With hybrid DFT (HSE06), we obtain for K2CuP [Cmcm] a formation energy of -0.40 eV per atom.
With DD-r2SCANH with spin-orbit coupling, we obtain for Rb2O2 [Immm] an excess of the least direct gap over the band gap by DD-r2SCANH of 0.09 eV.
Calculations on CrMnPt2 [P4/mmm] with DFT (r2SCAN) yield a largest atomic moment of 3.91 μB, a magnetisation of 0.15 T, a size of the spin polarisation at Fermi level of 61 % and a lead of parallel spins over the best other order of -398 meV per magnetic atom.
With DFT (PBE), we obtain for Hf(CN2)2 [P42/mnm] a density of 3.52 g/cm³, an energy above competing phases of 56 meV/atom and a cohesive energy of 6.66 eV/atom.
Calculations on NaZnF3 [Im-3] with DFT (r2SCAN) yield a formation energy of -2.75 eV per atom. In experiments on NaZnF3 (Pnma), the formation enthalpy is -1341 kJ/mol (powder, 298 K, quantitative DTA of the reaction NaF + ZnF2).
Calculations on Sr3BeSiP4 [C2] with hybrid DFT (HSE06) yield a theoretical least direct gap of 1.77 eV.
Calculations on Ca2RhNbO6 [P21/c] (gap: HSE06, wavelength: 589, thickness: 500) with DFT (r2SCAN) yield a theoretical Kane energy of the transition across the least direct gap of 0.00 eV.
Calculations on PaUZn2 [F-43m] with DFT (PBE) yield a largest atomic moment of 2.24 μB, a magnetisation of 0.61 T, a size of the spin polarisation at Fermi level of 6 % and a lead of parallel spins over the best other order of 16 meV per magnetic atom.
Calculations on CoCdH3 [Pm-3m] with r2SCAN linear response, Monte Carlo yield a Néel temperature by linear response of 943 K.
Calculations on MgZn2-type ZrOs2 with DFT (PBE) yield a shear modulus of 93.4 GPa and a Young's modulus of 251 GPa.
With DFT (PBE), we obtain for L21 Ni2HfGa a volume of 14.1 Å³ per atom. Measurements on it find a volume of 13.81 Å³/atom (diffraction).
With DFT (PBE), we obtain for KAgF4 [P4/mmm] a magnetic moment of 0.00 μB per atom.
With hybrid DFT (HSE06), we obtain for CsTlCdCl4 [P21/m] a theoretical least direct gap of 4.91 eV.
With DFT (r2SCAN), we obtain for MgRuCuGa [F-43m] a formation energy of -0.15 eV per atom.
With r2SCAN+rVV10, we obtain for Tl2AgAsS4 [C2/c] a formation energy of -0.26 eV per atom.
With PBEsol, harmonic, we obtain for BaMg2As2 [I4/mmm] (element: Ba) a lowest optical phonon at Γ (negative if imaginary) by PBEsol of 56 cm⁻¹, a highest phonon at Γ without the LO shift by PBEsol of 303 cm⁻¹, a lowest phonon among the waves that double the cell (negative if imaginary) by PBEsol of 36 cm⁻¹, a most imaginary phonon (negative, or 0 if there is none) by PBEsol of 0 cm⁻¹, a top of the phonon spectrum by PBEsol of 352 cm⁻¹ and a mean phonon frequency by PBEsol of 163 cm⁻¹.
With r2SCAN+U+rVV10, we obtain for VTcBr2Cl4 [C2] a largest atomic moment of 2.33 μB and a lead of parallel spins over the best other order of -57 meV per magnetic atom.
With DFT (r2SCAN), we obtain for MoReOsAl [F-43m] a magnetic moment of 0.00 μB per atom.
Calculations on LuMnCo4 [P63mc] with DFT (r2SCAN) yield a formation energy of -0.19 eV per atom.
Calculations on LaLu3S6 [P21/m] with DFT (r2SCAN) yield a density of 6.20 g/cm³, an energy above competing phases of -2 meV/atom and a cohesive energy of 5.85 eV/atom.
Calculations on B2CS [I-42d] with hybrid DFT (HSE06) yield a theoretical band gap of 2.22 eV.
With DFT (r2SCAN), we obtain for ScCo3BeB [P6/mmm] (NSP calculation) a bulk modulus of 188 GPa.
Calculations on Rb2PbAs2 [Ibam] with hybrid DFT (HSE06) yield a magnetic moment of 0.00 μB per atom.
Calculations on GdFeO3-type BiNiO3 with r2SCAN+U yield a magnetic moment of 0.00 μB per atom.